* elpasolite K$_2$NaCrF$_6$: DFT-r2SCAN enthalpy of formation -3.2 eV atom⁻¹
* Bi$_3$O$_4$F (#13): DFT-r2SCAN density 8.15 g cm⁻³, energy relative to the most stable decomposition products 13 meV/atom, energy of cohesion 3.90 eV atom⁻¹
* Cr$_4$Sb$_3$AsO$_{16}$ (#71): r2SCAN+U enthalpy of formation -1.9 eV atom⁻¹
* NOI (#62): r2SCAN+D4 enthalpy of formation 0.2 eV atom⁻¹
* As2P12Se6 (P1): r2SCAN+D4 volume per atom 26 Å3/atom
* NbVO$_5$ (#129): DFT-r2SCAN volume per atom 13 Å3/atom
* NaMgN (#129): r2SCANh theoretical band gap E$_g$ 2.0 eV
* TaSF$_2$ (#123): DFT-PBE density 5.28 g cm⁻³, energy relative to the most stable decomposition products 354 meV/atom, energy of cohesion 5.40 eV atom⁻¹, electronic density of states at the Fermi level N(E$_F$) 0.46 per eV per atom
* EuAsO$_4$ (#88): the Hubbard-I limit (on PBEsol, with multiplets scaled to measurement) valence-band-to-4f charge-transfer energy 3.3 eV, valency of the lanthanide ion within Hubbard-I 3
* BaFe$_4$S$_5$ (#12): DFT-r2SCAN density 3.70 g cm⁻³, energy of cohesion 4.46 eV atom⁻¹
* K$_2$NiPdF$_6$ (#125): r2SCAN+U density 4.24 g cm⁻³, energy relative to the most stable decomposition products 5 meV/atom
* Cs$_2$LiCo$_3$F$_{12}$ (#166): DFT-r2SCAN volume per atom 15 Å3/atom
* CdC$_2$O$_4$ (#14), gap: HSE06, wavelength: 589, thickness: 500: an independent-particle absorption spectrum (r2SCAN, shifted to HSE06's gap) ν$_d$ 45.7
* ZrTa$_2$CoB$_6$ (#38): DFT-r2SCAN magnetic moment per atom 0.0 Bohr magnetons per atom
* ThFeH$_8$ (#38): DFT-r2SCAN magnetic moment per atom 0.0 Bohr magnetons per atom
* CuCr$_2$O$_4$ (#141): DFT-r2SCAN energy relative to the most stable decomposition products 6 meV/atom
* K$_4$Na$_2$Os$_2$O$_{11}$ (#99): DFT-r2SCAN magnetic moment per atom 0.0 Bohr magnetons per atom
* Mn$_2$Th$_3$Ge$_2$O$_4$ (#139): DFT-r2SCAN enthalpy of formation -2.5 eV atom⁻¹
* Ca$_2$MgIr$_2$ (#15): DFT-r2SCAN maximum local magnetic moment 0.22 Bohr magnetons, saturation magnetisation μ_0M_s 0.05 T, abs(P(E$_F$)) 2 %, energy change from FM to the most stable non-FM ordering 1 meV per magnetic atom
* LiTlMoO$_4$ (#8): PET-MAD, harmonic (on a structure that the potential relaxed and DFT didn't) MLIP-predicted lowest ω$_{opt}$(Γ) (< 0 if imaginary) 44 cm-1, ML-potential frequency of the top Gamma-point phonon excluding the LO shift 890 cm-1, lowest phonon frequency at cell-doubling wavevectors from a machine-learning potential (negative if imaginary) 19 cm-1, highest phonon frequency from a machine-learned interatomic potential 901 cm-1
* LiAgMnTe$_2$ (#43): DFT-r2SCAN enthalpy of formation -0.6 eV atom⁻¹
* CuMnWS$_4$ (#112): DFT-r2SCAN maximum local magnetic moment 3.78 Bohr magnetons, saturation magnetisation μ_0M_s 0.00 T, energy change from FM to the most stable non-FM ordering -10 meV per magnetic atom
* V$_2$BS (#194): DFT-PBE magnetic moment per atom 0.0 Bohr magnetons per atom
* TlVO$_2$F$_2$ (#11): r2SCAN+rVV10 density 5.90 g cm⁻³, energy relative to the most stable decomposition products 22 meV/atom, energy of cohesion 4.93 eV atom⁻¹
* ScSnSeSCl (#62), no spin: DFT-PBE density 3.76 g cm⁻³, energy of cohesion 4.21 eV atom⁻¹
* ScZrN2 (P4/mmm): derived from r2SCAN and from the RPA on formation and cohesion (on PBE's orbitals) formation energy correction (RPA) 0.13 eV atom⁻¹
* Cr$_3$V$_{16}$O$_{20}$ (#12): r2SCAN+U maximum local magnetic moment 3.04 Bohr magnetons, saturation magnetisation μ_0M_s 0.06 T, energy change from FM to the most stable non-FM ordering -232 meV per magnetic atom
* Y$_3$Pt$_2$P$_2$ (#166): r2SCAN+rVV10 theoretical band gap E$_g$ 0.0 eV
* Co$_2$Ga$_5$Ge (#58): DFT-r2SCAN volume per atom 15 Å3/atom
* Cu$_3$InI$_6$ (#157): r2SCAN+rVV10 volume per atom 32 Å3/atom
* CsUOCl4 (P4/m): DFT-r2SCAN G 12 GPa, tensile modulus 30 GPa
* YGaAl (#187): DFT-PBE density 4.96 g cm⁻³, energy relative to the most stable decomposition products 11 meV/atom, energy of cohesion 4.01 eV atom⁻¹, electronic density of states at the Fermi level N(E$_F$) 0.39 per eV per atom